Calculated properties

ordered Sc0.5In0.5N (No. 156), (11-20) surface plane, 5.3 Å thick by PBE → valence band maximum below the vacuum level 4.42 eV
MgCdCl2Br2 (No. 8), sheet, 1-layer slab by RPBE+D3 → EA 3.45 eV
HfZrSn2O8 (No. 16) by vdW-DF → E_f -2.54 eV/atom
CdHgZn3S5 (No. 160), (11-20) surface plane, 3.9 Å thick by PBEsol → surface formation energy 0.30 J/m^2
Fe2As (No. 129), (001) surface plane, 11.6 Å thick by r2SCAN → mean density of states in a window of roughly ±0.2 eV centred on EF 0.645 states/eV per atom, near-EF spin polarization -16.29 %, maximum atom-resolved spin moment 2.747 μB
ordered Sc0.75Al0.25N (No. 166), (11-20) surface plane, 6.3 Å thick by PBE → average distance from each atom to its closest neighbor 2.005 Å, slab thickness d between the centres of the outermost atoms 4.631 Å, minimum distance between any two atoms 1.889 Å
PAsO4, F substitutional on O (F_O) (site 1 of 3) in a sheet, 1 out of 16 by revPBE+D3(BJ) (remark: doubtful) → valence band maximum below the vacuum level 5.60 eV
Ni, (111) surface plane, 6.0 Å thick by LDA → calculated E_gap 0.00 eV [experiment: bulk Ni (Fm-3m): band gap = 0 eV (a metal, no gap)]
V2W2MoC3N2 (No. 8), S substitutional on C (S_C) (next to 2 Mo, 1 V and 3 W), 16.7% S doping by r2SCAN → mean density of states in a window of roughly ±0.4 eV centred on EF 0.226 states/eV per atom
CsPbBr3 (No. 140), (100) surface plane, 16.2 Å thick by PBEsol → average distance from each atom to its closest neighbor 3.037 Å, slab thickness d between the centres of the outermost atoms 14.88 Å, minimum distance between any two atoms 2.785 Å
ScBi2AlO6 (No. 146), neutral Al monovacancy (V_Al), supercell size: 40 atoms by PBEsol → average nearest-neighbor outward relaxation at the defect site 0.243 Å, largest displacement magnitude among host-lattice atoms 0.463 Å
NiCu2Au (No. 10) by EAM (force field) → S-wave velocity of the polycrystalline material 1.525 km s⁻¹, θD from elastic constants 217.9 K
zincblende Sn0.5Ge0.5, (110) surface plane, 8.6 Å thick hydrogen-passivated film by PBE → valence band maximum below the vacuum level 4.49 eV
CoCu2Ti (No. 99), (110) surface plane, 8.6 Å thick by PBEsol → mean density of states in a window of roughly ±0.2 eV centred on EF 0.512 states/eV per atom
NbZn3, (111) film, ≈9 Å thick, Zn → Ag substitution at the outermost Zn sites by PBE → vacuum work function 4.48 eV
2H-MoS2, Bi substitutional on Mo (Bi_Mo), 1 out of 8 by LDA → calculated ε(lowest unoccupied) − ε(highest occupied) 0.000 eV